Calculated properties

SevenNet-l3i5 (machine-learned potential) predicts that ordered Hf<sub>0.25</sub>Zr<sub>0.25</sub>Ti<sub>0.5</sub>N in Pmm2 has a V/N of 10.7 Å³/atom.

DSH predicts that ordered Cd<sub>0.5</sub>Zn<sub>0.5</sub>S in P-4m2 (uniaxial ε_[001] = +1.6%, ε<sub>⊥</sub> = 0) has a calculated smallest direct gap of 2.880 eV.

When Sb (amorphous) is measured, the band gap is 0.1 eV. HSE06 gives Sb in I4/mmm a calculated bandgap energy of 0.00 eV.

MS1 gives BaH<sub>8</sub>PdPtSr in Cm a conduction-band effective mass of 0.36 m0.

Experimentally, VZn3 (Pm-3m) has a volume of 14.24 Å³/atom (diffraction). MACE-MPA-0 (machine-learned potential) gives VZn<sub>3</sub> in Fmmm a V/N of 14.1 Å³/atom.

rVV10 predicts that W2S3Te in P3m1 (-2% uniaxial strain along [11-20]) has a strain energy E<sub>s</sub> of 5.059 meV/atom and a longitudinal stress in uniaxial tension (+) or compression (−) of -4.079 GPa.

As measured, unstrained O2Si (P3221) has a volume of 12.54 Å³/atom (diffraction). Tersoff (force field) predicts that quartz (O<sub>2</sub>Si) in P3<sub>2</sub>21 (+1% axial strain in the [0001] direction) has a V/N of 13.8 Å³/atom.

PBEsol gives tetragonal rutile O<sub>2</sub>Sn ([001]–[110] shear strain: +3%) a strain energy E<sub>s</sub> of 3.073 meV/atom and a shearing stress (τ) of 2.692 GPa.